First-principles data

With optB88-vdW, we obtain for hexagonal TaWTe4 in P-6m2 a volume of 28.0 Å³ per atom.
With GFN1-xTB (tight binding), we obtain for Co4GeSi3 in R3 (at 16 GPa) a volume of 10.8 Å³ per atom.
Calculations on WMoO6 in P4/nmm (at 5 GPa) with PBE (remark: doubtful: the gap is so narrow that the bands may be inverted) yield an effective mass of electrons of 0.23 m_0.
With LDA, we obtain for tetragonal Al2NP in P-4m2 (on the lattice of Ga2NP) (remark: doubtful) a density of states N(E) averaged over approximately E_F ± 0.2 eV of 0.093 states/eV per atom.
Calculations on cubic scandium monotelluride in F-43m with PBE yield a density of states N(E) averaged over approximately E_F ± 0.2 eV of 0.867 states/eV per atom and a ⟨v_F⟩ of 3.418 10⁵ m/s.
Calculations on orthorhombic silver copper selenide in Cmcm (+5.4% shear strain between [001] and [100]) with r²SCAN yield a computed smallest valence-to-conduction band gap at the same k-point of 0.188 eV.
With EAM (force field), we obtain for orthorhombic TaNi3 in Pmmn (+1% uniaxial strain along [001]) a total energy per atom referenced to zero strain of 0.682 meV per atom and a σ (uniaxial, tension positive) of 1.799 GPa.
Calculations on rhombohedral NaCrSe2 in R-3m with HSE06 yield a magnetization M of 0.75 μB/atom. Experimentally, NaCrSe2 (R-3m) has a saturation moment per atom of 0.75 μB (single crystal, in a saturating field, 2 K, SQUID magnetometry).
Calculations on orthorhombic Ti3W4 in Fmmm (+0.8% uniaxial strain along [001]) with PBE yield a maximum first-shell Ti–neighbour separation r_max of 3.385 angstrom and an average lateral strain of -0.251 %.
With PBEsol, we obtain for rhombohedral InGa4AlP6 in R3 a lattice constant a of 6.734 angstrom, a cell length c of 19.22 angstrom, a density of 4.003 g/cc, a ⟨d_NN⟩ of 2.370 angstrom, a shortest Ga–neighbor distance in the first coordination shell of 2.340 angstrom and a maximum first-shell Ga–neighbour separation r_max of 2.389 angstrom.
With PET-OMat-S (machine-learned potential), we obtain for orthorhombic MgFeF4 in Cmmm a Voigt–Reuss–Hill shear modulus of 38.35 GPa and a VRH Young's modulus of 101.0 GPa.
Calculations on α-Sr2VO4 (-0.75% biaxial strain in the (110) plane) with r²SCAN yield a lattice constant a of 3.795 angstrom, a cell length c of 12.64 angstrom, a density of 5.296 g/cc, a ⟨d_NN⟩ of 2.089 angstrom, a shortest V–neighbor distance in the first coordination shell of 1.897 angstrom and a maximum first-shell V–neighbour separation r_max of 1.995 angstrom. Measurements on unstrained Sr2VO4 (I4/mmm) find a = 3.837, c = 12.543 Å (powder, 280 K, high-resolution synchrotron XRD).
With r²SCAN+rVV10, we obtain for a freestanding sheet of tantalum(IV) telluride a density of states N(E) averaged over approximately E_F ± 0.2 eV of 0.891 states/eV per atom and an in-plane ⟨Y_2D⟩ of 71.60 N/m.
With HSE06@PBE, we obtain for monoclinic Sn3GeSe4 in Pm (+0.5% biaxial strain in the (001) plane) a computed electronic band gap of 0.99 eV.
Calculations on rhombohedral CuGaTi2O6 in R3 with SevenNet-0 (machine-learned potential) yield a lowest zone-center optical phonon frequency (negative if imaginary) of 80.25 cm^-1.
Calculations on tetragonal HfZr2SiO8 in P-4m2 (on the lattice of HfZr2TiO8) with PBEsol yield a ⟨d_NN⟩ of 2.004 angstrom and an average distance from the Si site to its 4 nearest neighbors of 1.942 angstrom.
Calculations on a freestanding sheet of NbWTe4 (+3% uniaxial strain in its plane, at right angles to a shortest lattice vector, other dimensions held) with PW91 yield a computed electronic band gap of 0.00 eV.
Calculations on a sheet of InGaSe2 (+3.2% uniaxial strain along a shortest lattice vector) with r²SCAN (remark: doubtful) yield a CBM depth below vacuum of 4.49 eV.
Calculations on rhombohedral Hf5CN4 in R-3m (-0.8% biaxial strain in the (0001) plane) with PBEsol yield a density of states N(E) averaged over approximately E_F ± 0.2 eV of 0.274 states/eV per atom, a total energy per atom referenced to zero strain of 2.370 meV per atom and a mean in-plane normal stress in the tension-positive convention of -4.151 GPa.
With r²SCAN, we obtain for tetragonal Ba3TaTi2O9 in P4/mmm a density of states N(E) averaged over approximately E_F ± 0.4 eV of 0.192 states/eV per atom.
With GW (G₀W₀@PBE), we obtain for ScCu2GaO4 in P-3m1 a computed smallest valence-to-conduction band gap at the same k-point of 2.573 eV.
With HSE06+D3(BJ), we obtain for TiSiO4 in F-43m a computed electronic band gap of 5.75 eV.
Calculations on In3AlGa2P3As3 in P31c with MACE-MPA-0+D3(BJ) (machine-learned potential) yield a formation enthalpy of -0.24 eV/atom.
With PBE, we obtain for rhombohedral V2Te3 in R-3 a magnetization M of 0.81 μB/atom.